r2SCAN predicts that Rb<sub>2</sub>MgO<sub>2</sub> (Ibam) has a mean atomic volume of 18.9 A^3/atom.

Experiment gives TbNiAl (P-62m) a volume of 18.21 Å³/atom (diffraction). r2SCAN predicts that TbNiAl (P-62m) has a mean atomic volume of 18.0 A^3/atom.

r2SCAN predicts that LiAg2PO4 (I-4) has a mean atomic volume of 12.2 A^3/atom.

r2SCAN gives CaNd<sub>8</sub>S<sub>9</sub>F<sub>8</sub> (P4/nmm) a mean atomic volume of 18.4 A^3/atom.

As measured, NaClO3 (P213) has a volume of 14.12 Å³/atom (diffraction). r2SCAN predicts that NaClO<sub>3</sub> (sodium chlorate) (P2<sub>1</sub>3) has a mean atomic volume of 14.0 A^3/atom.

r2SCAN gives Ti<sub>2</sub>WB<sub>6</sub> (R3m) a mean atomic volume of 8.9 A^3/atom.

r2SCAN predicts that Ba2Rh3In (P63/mmc) has a mean atomic volume of 22.1 A^3/atom.

r2SCAN predicts that K<sub>3</sub>Br<sub>2</sub>Cl (P-3m1) has a mean atomic volume of 34.3 A^3/atom.

r2SCAN gives In2Ti5N4 (P-3m1) a mean atomic volume of 12.4 A^3/atom.

r2SCAN gives Rb<sub>4</sub>CdO<sub>3</sub> (R3c) a mean atomic volume of 25.8 A^3/atom.

As measured, LiCdBO3 (P-6) has a volume of 10.83 Å³/atom (diffraction). r2SCAN predicts that hexagonal lithium cadmium borate has a mean atomic volume of 10.8 A^3/atom.

r²SCAN+rVV10 gives Th<sub>2</sub>Ge<sub>2</sub>As (I4/mmm) a mean atomic volume of 24.7 A^3/atom.

r²SCAN+rVV10 predicts that zinc tetraborate (ZnB4O7) (Cmcm) has a mean atomic volume of 7.5 A^3/atom.

r2SCAN gives LaPt<sub>2</sub>Ge (Cmcm) a mean atomic volume of 20.7 A^3/atom.

r²SCAN+rVV10 gives HfSn<sub>2</sub>S<sub>6</sub> (P-31m) a mean atomic volume of 23.2 A^3/atom.

r2SCAN predicts that Ru2ZnSi2 (I4/mmm) has a mean atomic volume of 13.0 A^3/atom.

As measured, NdNi2As2 (P4/nmm) has a volume of 16.15 Å³/atom (diffraction). LDA gives CaBe2Ge2-type NdNi2As2 a mean atomic volume of 15.7 A^3/atom.

PBE predicts that LaTc3B2 (P6/mmm) has a mean atomic volume of 14.3 A^3/atom.

In experiments on La3In (Pm-3m), the volume is 32.88 Å³/atom (diffraction). PBEsol gives Cu3Au-type La3In (Pm-3m) a mean atomic volume of 30.6 A^3/atom.

r2SCAN predicts that NaLaS<sub>2</sub> (sodium lanthanum sulfide) (Cm) has a mean atomic volume of 25.4 A^3/atom.

As measured, Cs2CdCl4 (I4/mmm) has a volume of 33.36 Å³/atom (diffraction). r2SCAN predicts that K2NiF4-type cesium tetrachlorocadmate has a mean atomic volume of 34.0 A^3/atom.

r2SCAN predicts that CaIF (P4/nmm) has a mean atomic volume of 25.0 A^3/atom.

In the lab, BaTiO3 (R3m) shows a volume of 12.85 Å³/atom (diffraction). r²SCAN+rVV10 gives BaTiO<sub>3</sub> (barium titanate) (P6<sub>3</sub>/mmc) (non-spin-polarized) a mean atomic volume of 13.4 A^3/atom.

r2SCAN predicts that Ca3Sb4O13 (R3m) has a mean atomic volume of 13.8 A^3/atom.